Simulation summary

InAuP2 (R3m, No. 160) / PET-OMAD-S (machine-learned potential) / elastic constant C44 6.77 GPa / Poisson's ratio (Hill average) 0.431 / longitudinal speed of sound in a polycrystal 3.756 km/s / transverse speed of sound in a polycrystal 1.310 km/s / elastic Debye temperature 156.4 K
LaZn (Pm-3m, No. 221) / CHGNet 0.3.0 (machine-learned potential) / volume 27 Å³/atom; vs measured: volume 26.37 Å³/atom (diffraction)
InGaO3 (Cm, No. 8), -3.6% strain applied along the [010] axis / PBE+D3 / calculated band gap 1.1 eV; vs measured: unstrained InGaO3 (β-Ga2O3 type, C2/m): band gap 3.3 eV (approximate)
PtPd2NiSi4 (Pm, No. 6), (100) biaxial strain, ε = +1.6% / DFT (PBE) / density of states within about 0.2 eV of the Fermi level 0.307 states/eV per atom / energy relative to the unstrained cell 6.421 meV/atom / mean in-plane stress, positive in tension 4.243 GPa
wurtzite InSb (P63mc) / r2SCAN meta-GGA / bulk modulus 41 GPa; vs measured: InSb (F-43m): bulk modulus 46.2 GPa
HfMo2N3 (P63/mmc, No. 194), (11-20) plane strained biaxially by +3%, remaining dimensions unchanged / r2SCAN meta-GGA / mean distance to the nearest neighbour 2.247 Å / shortest distance from Hf to its first shell of neighbours 2.288 Å / longest distance from Hf to its first shell of neighbours 2.302 Å
YFe10Si2 (Immm, No. 71) / DFT (PBE) / volume 13 Å³/atom
Al8Te3Se3S2 (P3m1, No. 156), at the lattice parameters of Ga8Te3Se3S2 / HSE06@PBE / calculated band gap 1.4 eV